Compound & Symmetry & Case & Method & Remark & Result & measured \\
\hline
Cd$_{6}$S$_{5}$Se & R3m, rhombohedral & at 2 GPa & DFT-r2SCAN & - & lattice parameter along the a axis 4.147 Å; c-axis lattice parameter 60.92 Å; density 5.016 g/cm3; ⟨d$_{NN}$⟩ 2.530 Å; distance from selenium to the closest atom in its first coordination shell 2.596 Å; maximum distance from Se to its first-shell neighbors 2.625 Å & - \\
W3MoO12 & I4mm & +2.4% uniaxial strain along [100] & PBE0 & - & strong-absorption onset (α = 10 μm⁻¹) 3.153 eV; spectral reflectance at 589 nm 18.52 %; index of refraction at 589 nm 2.511; index of refraction at 193 nm 2.229; Im(ñ) at 193 nm 1.620 & - \\
Pb$_{2}$WTiO$_{6}$ & C2/m, monoclinic & - & DFT-r2SCAN & - & mean bond length between the Pb site and its 12 nearest neighbours 2.811 Å & - \\
tetragonal tungsten(VI) oxide & P4/ncc, tetragonal & +1.5% uniaxial strain along [001] & DFT-HSE06 & - & calculated smallest valence-to-conduction band gap at the same k-point 2.231 eV; 50th-percentile optical transition energy 5.986 eV & unstrained WO3 (P21/c): smallest direct gap 3.5 eV (direct optical gap, photoelectrochemical) \\
In$_{2}$Al$_{2}$P$_{3}$Sb & Cm, monoclinic & - & DFT-r2SCAN & - & ΔH$_{f}$ -0.43 eV atom⁻¹ & - \\
Rb$_{2}$TlBr$_{3}$ & Immm, orthorhombic & - & DFT-PBEsol & - & ΔH$_{f}$ -1.54 eV atom⁻¹ & - \\
Cr2B3 & Cmcm & +0.5% uniaxial strain along [010] & BEEF-vdW & - & volume per atom 7.9 Å3/atom & unstrained Cr2B3 (Cmcm): volume 8.10 Å³/atom (diffraction) \\
W$_{3}$Sn & Pm$\bar{3}$n, cubic & - & mTASK & - & electronic density of states near the Fermi level (within about 0.2 eV) 0.477 states/eV per atom & - \\
Sc$_{2}$OsNi & P4/mmm, tetragonal & - & RPA@r²SCAN & - & ΔH$_{f}$ -0.47 eV atom⁻¹ & - \\
Cs$_{2}$NpBr$_{6}$ & Fm$\bar{3}$m, cubic & - & DFT-r2SCAN & doubtful: the cell isn't fully relaxed & maximum local spin moment 3.199 μ_B & - \\
MnNi6Cd & P4/mmm & - & DFT-PBEsol & - & net spin moment 0.68 μB per atom & - \\
KAuSe & Cmcm, orthorhombic & - & DFT-r2SCAN & - & ΔH$_{f}$ -0.85 eV atom⁻¹ & - \\
V$_{3}$Cr$_{3}$Sb$_{2}$ & R32, rhombohedral & at 5 GPa & rSCAN & - & electronic density of states near the Fermi level (within about 0.2 eV) 0.750 states/eV per atom & - \\
MnZr3O & Cmcm & - & DFT-PBEsol & - & incompressibility 168 GPa & - \\
Ti$_{8}$SiC$_{3}$ & R$\bar{3}$m, rhombohedral & +2.4% biaxial strain in the (10-10) plane, other dimensions held & DFT-PBEsol & - & electronic density of states near the Fermi level (within about 0.4 eV) 0.731 states/eV per atom; E(ε) − E(0) 11.77 meV/atom; average in-plane normal stress (+ tensile, − compressive) 5.303 GPa & - \\
Ca$_{2}$AlGaN$_{2}$ & Ima2, orthorhombic & - & DFT-r2SCAN & - & density 3.547 g/cm3; ⟨d$_{NN}$⟩ 2.027 Å; lattice parameter along the a axis 7.104 Å; cell parameter along the b axis 7.119 Å; c-axis lattice parameter 15.17 Å & - \\